When rhombohedral lutetium orthoaluminate (#167) is calculated with HSE06@PBE, the calculated smallest direct gap is 6.861 eV.
We ran TASK on trigonal TiAsCl (#156) (-0.5% (0001) biaxial strain) and found that its calculated smallest direct gap is 1.226 eV.
When cubic aluminium nitride (#216) (-1% (111) biaxial strain) is calculated with PBE0, the calculated smallest direct gap is 6.151 eV. In experiments on AlN (F-43m), the smallest direct gap is 5.93 eV (film, spectroscopic ellipsometry).
We ran GGA-PBE on Rb2TaNbO6 (Pmm2) and found that its calculated smallest direct gap is 2.512 eV.
When rhombohedral RbBiO2 (#166) is calculated with optB88-vdW, the calculated smallest direct gap is 1.653 eV.
When orthorhombic In8SeSTe6 (#35) (ε_[010] = +3%, uniaxial) is calculated with HSE, the calculated smallest direct gap is 0.445 eV.
When Na3TaNb2O9 (P-3m1) (at 5 GPa) is calculated with HSE06@PBE, the calculated smallest direct gap is 3.926 eV.
When orthorhombic In2AlPAs2 (#44) (applied [010]–[001] shear of +4.5%) is calculated with TASK, the calculated smallest direct gap is 1.710 eV.
When orthorhombic GeTiO4 (#65) (lattice fixed to that of GeSiO4) is calculated with r²SCAN, the calculated smallest direct gap is 2.020 eV.
We ran PBE0@PBE on trigonal ordered Sn0.25Si0.75O2 (#143) and found that its calculated smallest direct gap is 6.136 eV.
We ran HSE03 on triclinic KMoS2 (#2) (ε_[100] = +2%, uniaxial) and found that its calculated smallest direct gap is 1.221 eV.
When pyrite-type ruthenium(IV) sulfide is calculated with AM05, the calculated smallest direct gap is 0.683 eV. Measurements on it find a smallest direct gap of 1.85 eV.
We ran HSE on monoclinic K4CuAgP2 (#12) and found that its calculated smallest direct gap is 1.827 eV.
When zinc blende Si0.5Ge0.5 (#216) is calculated with SCAN, the calculated smallest direct gap is 2.094 eV.
When monoclinic YSc2In3N6 (#12) (+1.5% (010) biaxial strain) is calculated with GGA-PBEsol, the calculated smallest direct gap is 1.964 eV.
We ran LAK on triclinic HfSnGeSiO8 (#2) and found that its calculated smallest direct gap is 3.369 eV.